Neutral antisite potassium on the rubidium sublattice in rubidium potassium silver antimonide (Rb2KAg3Sb2) (No. 166) (supercell of 32 atoms) was studied in r²SCANh, where its calculated widest gap near the Fermi level equals 1.937 eV and its calculated gap between filled and empty levels equals 1.937 eV.
Within AM05, a Pt-for-Mg substitution in MgCN<sub>2</sub> (R-3m) (sublattice concentration 1/16) is found to have a calculated widest gap near the Fermi level of 1.649 eV and a calculated gap between filled and empty levels of 1.649 eV.
Within DD-RSH-CAM, Cs<sub>4</sub>TeHI (I4mm) is found to have a calculated widest gap near the Fermi level of 3.908 eV and a calculated gap between filled and empty levels of 3.908 eV.
A N-for-O substitution in YFrO<sub>2</sub> (P6<sub>3</sub>/mmc) (sublattice concentration 1/16) was studied in revM06 (remark: doubtful), where its calculated widest gap near the Fermi level equals 3.783 eV.
TlBC4N4 (C2/c) was studied in HSE06, where its calculated widest gap near the Fermi level equals 6.603 eV and its calculated gap between filled and empty levels equals 6.603 eV.
A neutral Nb vacancy in NbRb<sub>3</sub>Se<sub>3</sub>Te (R3m) (supercell of 32 atoms) was studied in r2SCAN, where its calculated widest gap near the Fermi level equals 0.684 eV and its calculated gap between filled and empty levels equals 0.684 eV.
Within r2SCAN, IrRb<sub>3</sub>O<sub>4</sub> (I4/mmm) is found to have a calculated widest gap near the Fermi level of 0.556 eV and a calculated gap between filled and empty levels of 0.347 eV.
M-TaYO<sub>4</sub> (C2/c) was studied in LDA, where its calculated widest gap near the Fermi level equals 4.037 eV and its calculated gap between filled and empty levels equals 4.037 eV. When it is measured, the optical gap is 5.0 eV (single crystal, absorption edge from Tauc plots of polarized transmittance).
A Ge-for-As substitution in a sheet of AsP (6.25% Ge doping) was studied in SOGGA, where its calculated widest gap near the Fermi level equals 0.775 eV and its calculated gap between filled and empty levels equals 0.442 eV.
Within EV93, a Cu-for-Ge substitution in chalcopyrite MgGeAs<sub>2</sub> (sublattice concentration 1/10) is found to have a calculated widest gap near the Fermi level of 1.035 eV and a calculated gap between filled and empty levels of 0.000 eV.
PbY<sub>7</sub>Ca<sub>4</sub>O<sub>16</sub> (C2/m) (distant pair) was studied in PBEsol (remark: doubtful), where its calculated widest gap near the Fermi level equals 1.713 eV.
Within DD-r²SCANH, a Sn-for-Si substitution in thortveitite-type Y<sub>2</sub>Si<sub>2</sub>O<sub>7</sub> (sublattice concentration 1/6) is found to have a calculated widest gap near the Fermi level of 7.930 eV and a calculated gap between filled and empty levels of 7.930 eV.
Within r²SCAN0, SnZn<sub>2</sub>Se<sub>4</sub> (I-42m) is found to have a calculated widest gap near the Fermi level of 3.027 eV and a calculated gap between filled and empty levels of 3.027 eV.
AlIn<sub>2</sub>As<sub>3</sub> (C222<sub>1</sub>) was studied in optB86b-vdW, where its calculated widest gap near the Fermi level equals 0.321 eV and its calculated gap between filled and empty levels equals 0.321 eV.
Within EV93, a Cs-for-K substitution (site 3 of 3) in ordered K<sub>1.5</sub>Na<sub>0.5</sub>ZnSn (Pm) (sublattice concentration 1/12) is found to have a calculated widest gap near the Fermi level of 0.364 eV and a calculated gap between filled and empty levels of 0.364 eV.
Within LDA, a Br-for-Se substitution (next to 2 Cu and 3 Sc) in CuScSe<sub>2</sub> (P2/m) (12.5% Br doping) is found to have a calculated widest gap near the Fermi level of 0.462 eV and a calculated gap between filled and empty levels of 0.000 eV.